Computed values

When CaFe2OS2 (Pmmn) is calculated with SevenNet-0 (machine-learned potential) (remark: without LO-TO splitting), the highest Γ-point phonon frequency is 527 1/cm. When MoReS4 (P-6m2) is calculated with rev-vdW-DF2 (remark: without LO-TO splitting), the highest Γ-point phonon frequency is 452 1/cm. We ran SevenNet-0 (machine-learned potential) on AuLiS2 (C2/c) (remark: without LO-TO splitting) and found that its highest Γ-point phonon frequency is 335 1/cm. We ran CHGNet 0.3.0 (machine-learned potential) on hcp Cd (biaxially strained by -4.5% in the (10-10) plane, cell otherwise fixed) (remark: without LO-TO splitting) and found that its highest Γ-point phonon frequency is 75 1/cm. We ran DFT-LDA on L10-ordered GaMn (external pressure of 3 GPa) (remark: without LO-TO splitting) and found that its highest Γ-point phonon frequency is 293 1/cm. When RuMn3Te8 (R-3) is calculated with PET-OMat-S (machine-learned potential) (remark: without LO-TO splitting), the highest Γ-point phonon frequency is 302 1/cm. When As2Ga4NSb (Pm) is calculated with PET-OMat-S (machine-learned potential) (remark: without LO-TO splitting), the highest Γ-point phonon frequency is 496 1/cm. We ran GFN1-xTB (tight binding) on Br4Cu2Hg (I-42m) (remark: without LO-TO splitting) and found that its highest Γ-point phonon frequency is 182 1/cm. When W2S3Se (P-3m1) (-1.2% biaxial strain in the (0001) plane) is calculated with PBE+D3(BJ) (remark: without LO-TO splitting), the highest Γ-point phonon frequency is 438 1/cm. When ordered Sc0.5In0.25Al0.25N (Cm) (external pressure of 10 GPa) is calculated with DFT (PBE) (remark: without LO-TO splitting), the highest Γ-point phonon frequency is 667 1/cm. We ran r2SCAN meta-GGA on hcp Pd (P63/mmc) (strained +4.5% in shear between [1-100] and [0001]) (remark: without LO-TO splitting) and found that its highest Γ-point phonon frequency is 215 1/cm. We ran PET-MAD-S 1.6 (machine-learned potential) on WC-type CTa (remark: without LO-TO splitting) and found that its highest Γ-point phonon frequency is 432 1/cm. We ran DFT-LDA on an ultrathin sheet of ordered Hf0.5Zr0.5Se2 (remark: without LO-TO splitting) and found that its highest Γ-point phonon frequency is 248 1/cm. We ran DFT-LDA on MgCdTe2 (P3m1) (remark: without LO-TO splitting) and found that its highest Γ-point phonon frequency is 264 1/cm. We ran optB88-vdW on ReTaTe4 (P-6m2) (remark: without LO-TO splitting) and found that its highest Γ-point phonon frequency is 208 1/cm. When Ge3Si (P3m1) (+2.4% biaxial strain in the (0001) plane, other dimensions held) is calculated with GFN1-xTB (tight binding) (remark: without LO-TO splitting), the highest Γ-point phonon frequency is 294 1/cm. We ran PBEsol+D3(BJ) on a sheet of GaTe (+3% uniaxial strain in its plane, at right angles to a shortest lattice vector, other dimensions held) (remark: without LO-TO splitting) and found that its highest Γ-point phonon frequency is 297 1/cm. We ran SevenNet-0 (machine-learned potential) on MnMoP3Ta (R3) (remark: without LO-TO splitting) and found that its highest Γ-point phonon frequency is 336 1/cm. When YScInN3 (Imm2) (+1.8% shear strain between [001] and [100]) is calculated with DFT (PBEsol) (remark: without LO-TO splitting), the highest Γ-point phonon frequency is 536 1/cm. We ran SevenNet-0+D3(BJ) (machine-learned potential) on AsNa3 (Fm-3m) (-1.5% strain along [110], no Poisson relaxation) (remark: without LO-TO splitting) and found that its highest Γ-point phonon frequency is 192 1/cm. When ordered In0.5Al0.5P0.5Sb0.5 (Pmm2) (-3% strain along [001], no Poisson relaxation) is calculated with DFT-LDA (remark: without LO-TO splitting), the highest Γ-point phonon frequency is 391 1/cm. When HfN5Nb4 (I4/mmm) is calculated with MACE-MPA-0 (machine-learned potential) (remark: without LO-TO splitting), the highest Γ-point phonon frequency is 557 1/cm. We ran PBE+D3(BJ) on Br2CuLi (P-4m2) (remark: without LO-TO splitting) and found that its highest Γ-point phonon frequency is 341 1/cm. When zincblende AsGa (biaxially strained by -2.4% in the (001) plane, cell otherwise fixed) is calculated with PET-OMat-S (machine-learned potential) (remark: without LO-TO splitting), the highest Γ-point phonon frequency is 269 1/cm. In the lab, unstrained AsGa (F-43m) shows a highest zone-centre phonon of 269 cm⁻¹ (far-infrared ellipsometry). We ran DFT (PBEsol) on 4H-CSi (biaxially strained by +1% in the (0001) plane, cell otherwise fixed) (remark: without LO-TO splitting) and found that its highest Γ-point phonon frequency is 893 1/cm. In experiments on unstrained CSi (3-layer polytype, F-43m), the highest zone-centre phonon is 795 cm⁻¹ (Raman). When AlO3Sc (R3c) is calculated with RPBE (remark: without LO-TO splitting), the highest Γ-point phonon frequency is 673 1/cm. We ran MACE-MPA-0 (machine-learned potential) on CGeSnTa (Pmm2) (remark: doubtful: it relaxed to a cell whose proportions differ from the given one's by over 8%; without LO-TO splitting) and found that its highest Γ-point phonon frequency is 430 1/cm. When AlGa2P3 (I-4m2) is calculated with MACE-MPA-0 (machine-learned potential) (remark: without LO-TO splitting), the highest Γ-point phonon frequency is 429 1/cm. We ran DFT (PBEsol) on SiSn (R-3m) (+1% biaxial strain in the (11-20) plane) (remark: without LO-TO splitting) and found that its highest Γ-point phonon frequency is 436 1/cm. When AsHLi4 (I41/a) is calculated with WC (remark: without LO-TO splitting), the highest Γ-point phonon frequency is 956 1/cm. When ordered InP0.2As0.8 (I-4) (ε_biax = -1% in the (001) plane) is calculated with GFN1-xTB (tight binding) (remark: without LO-TO splitting), the highest Γ-point phonon frequency is 331 1/cm. When AlGaO6Zn3 (R3m) is calculated with SevenNet-0 (machine-learned potential) (remark: without LO-TO splitting), the highest Γ-point phonon frequency is 662 1/cm.